Calculated properties

PBE run on CsO3Cl (space group Pmn21), (100) surface, 6.6 Å film finished: EA = 1.1 eV
PBE+D3(BJ) run on TaMoSe4 (space group #8) finished: density of states within about 0.2 eV of the Fermi energy = 0.531 states/eV per atom
r2SCAN+D3(BJ) run on rock-salt NaF (space group Fm-3m) finished: longitudinal wave velocity of the polycrystalline aggregate = 6.037 km/s, polycrystalline shear wave velocity = 3.555 km/s, θD from elastic constants = 512.3 K [experiment: longitudinal speed of sound = 5.666 km/s (isotropic speed), transverse speed of sound = 3.34 km/s (rock salt, polycrystal), Debye temperature = 492 K (NaCl structure, from elastic constants, near 0 K)]
PBEsol run on InAl3O6 (space group R-3), neutral Al interstitial, 30-atom cell, from the pure elements (remark: doubtful) finished: E_form = 3.0 eV